When ordered Ga0.2Al0.8P0.2As0.8 [R3m] (+1% biaxial strain in the (0001) plane) is calculated with HSEsol, the computed min. direct gap is 1.902 eV.
We ran LAK on NaSn2 [Fmmm] (remark: doubtful: it includes the strain energy of another functional's geometry) and found that its relative total energy (I4/mmm phase taken as zero) is 43.96 meV per atom.
When CdAs2O6 [P-31m] (+1% biaxial strain in the (0001) plane) is calculated with HSE06+D3(BJ), the computed min. direct gap is 4.102 eV.
When PrBiTe2Cl2 [P4mm] (+1% uniaxial strain along [110]) is calculated with HSE03 (remark: doubtful: the cells may be in different spin or electronic states, so their differences needn't come from the stated change), the computed bandgap is 1.40 eV.
When Li2IrO3 [C2/m] (+1% uniaxial strain along [001]) is calculated with DFT-PBEsol, the maximum first-shell O–neighbour separation r_max is 2.345 angstrom and the ⟨ε⊥⟩ is -0.247 %.
We ran PBE+D3(BJ) on Mg2PI [P3m1] and found that its average electron effective mass is 0.20 m₀.
We ran PET-MAD-S 1.6 (machine-learned potential) on Hg3Bi2 [Pn-3m] and found that its GH is 2.20 GPa, its Hill-averaged Young's modulus is 6.47 GPa, its second-order elastic constant C11 is 39.96 GPa, its second-order elastic constant C12 is 35.12 GPa and its second-order elastic constant C44 is 2.06 GPa.
When TiGeC2 [P6_3mc] (at 6 GPa) is calculated with DFT-PBE, the volume is 12.4 Å³/atom.
When MgSnGe2O4 [Cm] is calculated with rev-vdW-DF2, the average electron effective mass is 0.42 m₀.
We ran GFN1-xTB (tight binding) on ordered AlP0.25Sb0.25As0.5 [I-4] (+2.4% biaxial strain in the (001) plane) and found that its volume is 22.7 Å³/atom.
When Zr4CoPt3Si4 [Pm] is calculated with SevenNet-l3i5 (machine-learned potential), the E_f is -1.09 eV atom⁻¹.
We ran DFT-PBEsol on nitratine (NaNO3) (+2.4% biaxial strain in the (0001) plane, other dimensions held) and found that its min. optical phonon freq. at Γ (imag. as negative) is 72.67 cm⁻¹, its average electronic part of the relative permittivity is 2.235, its polarization-averaged long-wavelength refractive index is 1.495 and its birefringence Δn (ne − no) is -0.226. As measured, unstrained NaNO3 (nitratine, R-3c) has a refractive index of 1.5 (at 589 nm, mean refractive index). As measured, unstrained NaNO3 (nitratite, R-3c) has a size of the birefringence of 0.251 (at 589 nm, uniaxial negative).
We ran DFT-PBE on InSc2BN4 [P3m1] (remark: without LO-TO splitting) and found that its highest-frequency Γ mode without LO–TO splitting is 1201 cm⁻¹.
We ran PET-OMAD-S (machine-learned potential) on KCu4Se3 [P4/mmm] and found that its volume is 18.8 Å³/atom.
When PbAl2TiO6 [R32] is calculated with TPSS, the directionally averaged hole effective mass (harmonic mean) is 1.579 m₀.
When cubic diamond (C) is calculated with GFN1-xTB (tight binding) (remark: without LO-TO splitting), the highest-frequency Γ mode without LO–TO splitting is 1320 cm⁻¹. As measured, it has a highest zone-centre phonon of 1332 cm⁻¹ (diamond, single crystal, T2g, Raman).
We ran rev-vdW-DF2 on Sc2AlInN4 [Imma] (Imma order with 62% unlike pairs) (remark: doubtful) and found that its directionally averaged hole effective mass (harmonic mean) is 0.525 m₀.
When TiVI6 [P-31m] (-0.5% uniaxial strain along [0001]) is calculated with DFT-PBE, the N(E) within ~0.2 eV of EF is 0.588 states/eV per atom, the near-EF spin polarization is 57.58 % and the largest on-site spin moment is 2.037 μB.
When ordered Hf0.25Zr0.75O2 [I-42m] (at 3 GPa) is calculated with rVV10, the computed bandgap is 4.21 eV.
When Ba2YCo4O8 [Cmmm] is calculated with DFT-PBE, the computed bandgap is 0.00 eV.
We ran DFT-PBEsol on CrMoO6 [P4mm] and found that its volume is 13.4 Å³/atom.
We ran RPBE on ordered Zr0.25Ti0.75N [Pm-3m] (-1% uniaxial strain along [001]) and found that its N(E) within ~0.2 eV of EF is 0.444 states/eV per atom, its strain energy is 1.363 meV per atom and its uniaxial stress (tension positive) is -4.314 GPa.
We ran HSE06@PBE on cubic HfO2 and found that its computed min. direct gap is 5.633 eV. Measurements on HfO2 (monoclinic, P21/c) find a smallest direct gap of 5.61 eV (powder, 300 K, diffuse reflectance).
We ran DFT (LDA) on ZrS2 [P-3m1] and found that its second-order elastic constant C33 is 54.72 GPa, its second-order elastic constant C44 is 14.76 GPa and its Poisson's ratio νH in the Hill approximation is 0.217.
When orthorhombic MgSiN2 (+2% biaxial strain in the (010) plane) is calculated with HSE06+D4, the computed bandgap is 5.28 eV. In experiments on unstrained MgSiN2 (wurtzite-type superstructure, orthorhombic, Pna21), the band gap is 5.6 eV (powder, X-ray absorption and emission spectroscopy).
We ran DFT (LDA) on cubic K3Bi [Fm-3m] and found that its Poisson's ratio νH in the Hill approximation is 0.276.
When ordered Hf0.5Ti0.5O2 [P-4m2] is calculated with DFT (r2SCAN) (remark: doubtful: it includes the strain energy of another functional's geometry), the E_f is -3.52 eV atom⁻¹. Experimentally, HfTiO4 (orthorhombic alpha-PbO2 type, disordered, Pbcn) has a formation enthalpy of -2034 kJ/mol, or -3.513 eV/atom (powder, 298 K, oxide-melt solution calorimetry with tabulated oxide enthalpies).
We ran DFT-PBEsol on beta-tridymite SiO2 (+1% biaxial strain in the (0001) plane) (remark: doubtful) and found that its directionally averaged hole effective mass (harmonic mean) is 1.488 m₀.
We ran SevenNet-0 (machine-learned potential) on MnS [R-3m] (-2.4% biaxial strain in the (0001) plane) and found that its volume is 16.3 Å³/atom. In experiments on unstrained MnS (F-43m), the volume is 21.95 Å³/atom (diffraction).
We ran DFT (r2SCAN) on ScYO3 [R3c] (remark: doubtful) and found that its directionally averaged hole effective mass (harmonic mean) is 2.039 m₀.
When CdHgAsI [R3m] (-3% biaxial strain in the (0001) plane, other dimensions held) is calculated with DFT (LDA), the computed bandgap is 0.00 eV.
When MnS2 [Fd-3m] (spins ferromagnetic) is calculated with r2SCAN+rVV10 (remark: doubtful: it includes the strain energy of another functional's geometry), the E_f is -0.84 eV atom⁻¹. In experiments on MnS2 (hauerite, Pa-3), the formation enthalpy is -223.8 kJ/mol (298 K).